- Cr2ZnN (P63/mmc, no. 194): DFT-LDA E_f -0.41 eV per atom
- Sc2GeS4 (C2/m, no. 12): HSE06 hybrid DFT density 3.180 g/cm³, avg. NN distance rNN 2.558 angstrom, unit-cell edge length a 14.02 angstrom, unit cell dimension b 3.727 angstrom, lattice parameter c 6.444 angstrom, β angle of the conventional unit cell 115.6 °
- LiLuNiSi (F-43m, no. 216): HSE06 hybrid DFT calculated direct band gap 1.251 eV, G_VRH 61.62 GPa, E_VRH 155.1 GPa, stiffness matrix element C11 185.0 GPa, stiffness matrix element C12 68.03 GPa, stiffness matrix element C44 63.81 GPa
- Ba2FePtO6 (Fm-3m), +1.6% biaxial strain in the (110) plane: r2SCAN meta-GGA total magnetic moment per atom 0.60 μB per atom
- C7H8Se (P21, no. 4): r²SCAN+rVV10 conduction-band effective mass 1.46 m₀
- CdSnSb2 (Pmn21): r2SCAN meta-GGA DOS near EF (about ±0.4 eV) 0.119 states/eV per atom, configurational energy (I-42d ordering taken as zero) 39.34 meV/atom
- LiLuTe2 (R-3m, no. 166): HSE06 hybrid DFT calculated E_gap 1.70 eV
- ZnTiPt6 (P4/mmm, no. 123): r2SCAN meta-GGA density 17.86 g/cm³, avg. NN distance rNN 2.750 angstrom, unit-cell edge length a 3.920 angstrom, lattice parameter c 7.771 angstrom, ⟨dNN⟩ (Zn site, 12-fold coordination) 2.775 angstrom
- Ta2Co (I4/mcm), -1.5% uniaxial strain along [110]: r2SCAN meta-GGA volume per atom 15.3 Å^3/atom; vs measured: unstrained Ta2Co (I4/mcm): volume = 15.49 Å³/atom (diffraction)
- Zr3PbC (Cmcm, no. 63): DFT (PBEsol) volume per atom 19.0 Å^3/atom
- delta-SnAu (P63/mmc, no. 194): HSE06 hybrid DFT E_f -0.14 eV per atom; vs measured: formation enthalpy = -30.5 kJ/mol, or -0.158 eV per atom (at 273 K, by metal solution calorimetry)
- ScAsS (P4/nmm, no. 129): DFT-LDA (remark: doubtful: it includes the strain energy of another functional's geometry) E_f -1.50 eV per atom
- Pd3Mg7 (Im-3m, no. 229): r2SCAN meta-GGA calculated E_gap 0.00 eV
- Na3AuTe2 (I4132, no. 214), on the lattice of Ag3AuTe2: HSE06 hybrid DFT calculated direct band gap 2.556 eV
- C4H4N8O2 (P21/c, no. 14), at 3 GPa: rVV10 min. optical phonon freq. at Γ (imag. as negative) 65.96 cm-1
- In6NP4As (P3m1): r2SCAN meta-GGA volume per atom 24.4 Å^3/atom
- PdInF6 (P-1): DFT (PBEsol) volume per atom 14.0 Å^3/atom
- SrCaPt2O6 (C2/m, no. 12): SevenNet-0 (machine-learned potential) volume per atom 12.3 Å^3/atom
- CaPt2AlSn (P4/nmm, no. 129), -1% uniaxial strain along [110]: r2SCAN meta-GGA unit-cell edge length a 4.243 angstrom, lattice parameter c 11.28 angstrom, density 9.418 g/cm³, avg. NN distance rNN 2.723 angstrom, d_min(Ca–first shell) 3.236 angstrom, distance from calcium to the furthest atom in its first coordination sphere 3.664 angstrom
- Y2NiZnO6 (R-3, no. 148): MACE-MPA-0 (machine-learned potential) bulk modulus 153 GPa
- CuGaBr4 (I-4, no. 82): AM05 volume per atom 30.9 Å^3/atom
- WFe3 (P4/mmm, no. 123): MACE-MPA-0 (machine-learned potential) min. optical phonon freq. at Γ (imag. as negative) 109.6 cm-1
- LiGaS2 (I-42d, no. 122): DFT (PBEsol) mh* (harmonic average over directions) 0.583 m₀, G_VRH 21.49 GPa, E_VRH 55.98 GPa, stiffness matrix element C11 66.70 GPa, stiffness matrix element C12 30.83 GPa
- Na2ScBiSe2S2 (P2/m, no. 10), +1.5% biaxial strain in the (001) plane: vdW-DF-cx volume per atom 23.8 Å^3/atom